DFT results

- δ′-niobium nitride (10-10), 7.7 Å film: DFT-PBE ⟨d_NN⟩ 2.156 Å, slab thickness between the outermost nuclei 6.448 Å, smallest interatomic separation 2.127 Å
- Ru2FeSi [Fm-3m]: DFT-PBE density of states N(E) averaged over approximately E_F ± 0.4 eV 0.684 states/eV per atom, spin polarization near E_F 28.33 %, largest on-site spin moment 2.998 μ_B [experiment: ordered moment = 3.7 μB (Heusler, L21/B2, for Fe, 4.2 K)]
- RuFeCTe [Pmn21], atomically thin sheet, 1 layer: PBE+D3(BJ) ΔE_f 0.3 eV/atom
- titanium nitride (TiN), (001) facet, 8.5 Å film: PET-OMAD-S (machine-learned potential) specific surface energy 1.4 J/m^2
- LiNbO3 [C2/c], (001) surface, 9.8 Å film: DFT-r2SCAN calculated E_g^dir 3.237 eV [experiment: bulk LiNbO3 (R3c): smallest direct gap = 4.0 eV (single crystal, 298 K, direct transition)]
- TiGe2O6 [C2]: MS2 (remark: doubtful: it includes the strain energy of another functional's geometry) ΔE_f -2.1 eV/atom
- KI [Pm-3m], (110) surface, 6.1 Å film: DFT-PBE E_vac − E_CBM 2.0 eV [experiment: KI (Fm-3m): electron affinity = 1.1 eV]
- Y2ScAlO6 (11-20) [P-6m2], 5.3 Å film: DFT-r2SCAN calculated E_g^dir 3.495 eV
- Ba3NiTa2O9 [P-3m1], neutral Ta interstitial, 30-atom cell: DFT-PBEsol maximum change in position of a host atom 2.310 Å
- Pd4Ni2Si3 [Amm2]: DFT-PBEsol ΔE_f -0.7 eV/atom
- MgSnAs2 [R3m]: SevenNet-l3i5 (machine-learned potential) lowest q = 0 optical phonon frequency ν_opt (minus sign if imaginary) 50.56 1/cm
- ZrSnS4 [P2/m], atomically thin sheet, 2 layers: r2SCAN+rVV10 E_vac − E_CBM 6.4 eV
- Ti2Ga [P63/mmc], Zn substituting for Ga, 1 in 12: DFT-PBEsol density of states N(E) averaged over approximately E_F ± 0.4 eV 1.096 states/eV per atom
- cubic K2SiF6 [Fm-3m], Cs substituting for K, 1 in 8: DFT (LDA) calculated maximum gap around the Fermi energy 7.753 eV, calculated E_LUMO − E_HOMO 7.753 eV [experiment: undoped K2SiF6 (Fm-3m): optical gap = 9.6 eV (powder, 7.3 K, exciton peak in synchrotron VUV luminescence excitation spectrum)]
- YTeF (100) [P4/nmm], 8.1 Å film: DFT (LDA) E_vac − E_CBM 3.9 eV
- MgZrN2 [R-3m]: DFT-PBE volume per atom 12 Å^3/atom
- β-yttrium pyrosilicate (110) [C2/m], 16.1 Å film: GLLB-SC calculated band gap E_g 8.5 eV
- Mg3Zn2O5 [I4/mmm]: MACE-MPA-0+D3(BJ) (machine-learned potential) ΔE_f -2.4 eV/atom
- Au2Ag (010) [Immm], 8.2 Å film: DFT (LDA) (remark: doubtful: it includes the strain energy of another functional's geometry) specific surface energy 1.4 J/m^2
- bismuth telluride (Bi2Te3) [R-3m], atomically thin sheet, 3 layers: PBE0@PBE calculated band gap E_g 1.2 eV [experiment: Bi2Te3 (rhombohedral tetradymite, R-3m): band gap = 0.14 eV (film, 10 layers, 300 K, ARPES)]
- 6H-silicon carbide: WC calculated maximum gap around the Fermi energy 1.947 eV, calculated E_LUMO − E_HOMO 1.947 eV [experiment: band gap = 3.02 eV (6H, 298 K)]
- L12 LaPb3 [Pm-3m]: revPBE density of states N(E) averaged over approximately E_F ± 0.4 eV 0.642 states/eV per atom
- tetradymite-type Sb2SeTe2 [R-3m], atomically thin sheet, 3 layers: DFT-HSE06 E_vac − E_CBM 4.3 eV
- silica (SiO2), slab cut parallel to the (0001) plane, about 7 Å thick, with S for the outermost O: DFT-PBEsol E_vac − E_CBM 4.4 eV
- ordered Si0.25Ge0.75 [P-6m2], neutral missing Ge atom (site 1 of 3), 32-atom cell, Si-rich: optB88-vdW (remark: doubtful: it includes the strain energy of another functional's geometry) formation energy E_f 1.6 eV
- arsenic(III) sulfide (As2S3) [C2/m], Se incorporated on the As sublattice (6-fold site), 1 in 12: r2SCAN+D3(BJ) unit-cell parameter a 13.31 Å, b-axis length 3.618 Å, length of lattice vector c 9.186 Å, average bond length at the dopant site (6 nearest neighbors) 2.572 Å, lattice volume change on a per-atom basis 1.458 %
- HfTiN2 [P4/mmm], (110) surface, 4.4 Å film: DFT-PBEsol density of states N(E) averaged over approximately E_F ± 0.2 eV 0.545 states/eV per atom
- SnGe2O6 [C2]: DFT (LDA) electron band mass 0.38 mₑ
- CoPd [Pmmn], (100) surface, 9.2 Å film: DFT-PBEsol calculated band gap E_g 0.0 eV [experiment: bulk Pd0.5Co0.5 (alloy): band gap = 0 eV (metallic, no gap)]
- YCuTe2 (11-20) [P3m1], 6.4 Å film: DFT (LDA) (remark: doubtful: it includes the strain energy of another functional's geometry) specific surface energy 0.7 J/m^2
- Zn2GeP2Cl2 [C2]: PBE+D3(BJ) unit-cell parameter a 7.605 Å, b-axis length 10.58 Å, length of lattice vector c 5.351 Å, theoretical density 3.586 g/cm^3, ⟨d_NN⟩ 2.315 Å, conventional unit-cell parameter β 133.7 degrees
- MnP-type NiSi [Pnma], (100) surface, 10.2 Å film: DFT-PBEsol ⟨d_NN⟩ 2.264 Å, slab thickness between the outermost nuclei 9.272 Å, smallest interatomic separation 2.224 Å